Simulation summary

formula  symmetry  case  theory  computed band gap [eV]  observed
PtCoO2  R-3m  +1.2% biaxial strain in the (0001) plane  DFT-PBEsol  0.00  unstrained PtCoO2 (delafossite 3R, R-3m): band gap = 0 eV (metallic, no gap)
WSc5YO12  P1, No. 1  (001) plane strained biaxially by +2%, remaining dimensions unchanged  DD-r2SCANH  5.37  -
ordered In0.5Al0.5P  P3m1, No. 156  at 4 GPa  mBEEF  1.98  In0.5Al0.5P (zincblende random alloy, F-43m): smallest direct gap = 2.6 eV (film, low-temperature optical absorption)
ThLaN2I  P21/m, No. 11  -  hybrid DFT (HSE06)  2.99  -
WTi3CN  Imm2, No. 44  -  hybrid DFT (HSE06)  0.00  -
scheelite scandium vanadate  -  -  hybrid DFT (HSE06)  4.12  ScVO4 (I41/amd): optical gap = 3.49 eV (77 K, lowest band of the luminescence excitation spectrum)
Bi2S2Te  C2/m, No. 12  -  DFT (LDA)  0.71  -
Cu2Ni  P-3m1, No. 164  -  HISS  0.00  -